Task: estimate the DFT-PBEsol result for HfFeNi6 (P4/mmm) (-1% uniaxial strain along [001]).
Answer: density of states within about 0.2 eV of the Fermi level 0.549 states/eV per atom, spin polarisation near the Fermi level -37.00 %, largest spin moment on one atom 3.014 μB, energy relative to the unstrained cell 0.593 meV/atom and uniaxial stress, positive in tension -1.622 GPa

Q: What does mBEEF give for AuSi4Sb2 (C2/m) (-2% biaxial strain in the (001) plane)?
A: The density of states within about 0.2 eV of the Fermi level is 0.260 states/eV per atom.

Q: What does SevenNet-l3i5 (machine-learned potential) give for LuBiO4 (P2/c) (remark: doubtful)?
A: The formation energy is -2.03 eV per atom.

Task: estimate the DFT-PBEsol result for Cu3AuSn6 (R-3m) (-3% uniaxial strain along [0001], other dimensions held).
Answer: density of states within about 0.2 eV of the Fermi level 0.389 states/eV per atom, energy relative to the unstrained cell 7.804 meV/atom and uniaxial stress, positive in tension -4.118 GPa

Q: What does HSE06+D3 give for Hf4O4TeS3 (I4mm) (I4mm order with 57% unlike pairs)?
A: The lattice constant a is 4.866 Å, the lattice constant c is 16.83 Å, the density is 8.348 g/cm³ and the mean distance to the nearest neighbour is 2.345 Å.

Q: What does MVS give for Au2InSb2 (P6_3/mmc) (on the lattice of Au2InBi2) (remark: doubtful)?
A: The density of states within about 0.2 eV of the Fermi level is 0.390 states/eV per atom.

Task: estimate the DFT-r2SCAN result for IrRu5 (Cmmm) (-2% biaxial strain in the (001) plane).
Answer: longest distance from Ru to its first shell of neighbours 2.694 Å and strain normal to the (001) plane 1.840 %

Q: What does DFT-PBEsol give for IrAuF6 (R-3)?
A: The shear modulus (Hill average) is 3.29 GPa, the Young's modulus (Hill average) is 9.46 GPa, the elastic constant C11 is 32.15 GPa, the elastic constant C12 is 20.10 GPa, the elastic constant C13 is 23.03 GPa and the elastic constant C33 is 42.99 GPa.

Q: What does DFT-HSE06 give for YC (Cmcm)?
A: The calculated band gap is 0.00 eV.

Q: What does DFT-PBEsol give for Mn3Ir (P6_3/mmc)?
A: The density is 13.14 g/cm³, the mean distance to the nearest neighbour is 2.434 Å, the lattice constant a is 5.107 Å, the lattice constant c is 3.996 Å and the mean distance from the Ir site to its 12 nearest neighbours is 2.546 Å.
Experimentally, Mn3Ir (L12 (AuCu3 type), Pm-3m) has a density of 11070 kg/m³, or 11.07 g/cm³.

Q: What does DFT-HSE06 give for Re3Fe7Ni2Pd2 (P4mm) (on the lattice of Mn3Fe7Ni2Pd2)?
A: The density of states within about 0.4 eV of the Fermi level is 0.514 states/eV per atom, the spin polarisation near the Fermi level is -42.22 % and the largest spin moment on one atom is 3.224 μB.

Q: What does HISS give for MnBSn (P2_1/m) (remark: doubtful)?
A: The calculated smallest direct gap is 0.988 eV.

Q: What does MACE-MPA-0 (machine-learned potential) give for Cd2Nb2O7 (C2/m)?
A: The volume is 16.3 Å³ per atom.
Experiment gives Cd2Nb2O7 (Fd-3m) a volume of 12.67 Å³/atom (diffraction).

Task: estimate the r²SCAN+rVV10 result for Sn5Se6 (R-3m) (+1% biaxial strain in the (0001) plane).
Answer: strain normal to the (0001) plane -1.214 %

Q: What does PBEsol+SOC give for NpGa3 (P4/mmm) (+2.25% uniaxial strain along [110], other dimensions held) (remark: not the ground state)?
A: The density of states within about 0.4 eV of the Fermi level is 1.535 states/eV per atom, the largest spin moment on one atom is 3.065 μB and the largest orbital moment on one atom, in size is 3.105 μB.
Measurements on unstrained NpGa3 (Pm-3m) find an ordered moment of 1.5 μB (for Np, Mössbauer spectroscopy).

Task: estimate the HISS result for MnCo2Mg3 (P4/mmm) (remark: doubtful: it relaxed to a cell whose proportions differ from the given one's by over 8%).
Answer: volume 17.7 Å³ per atom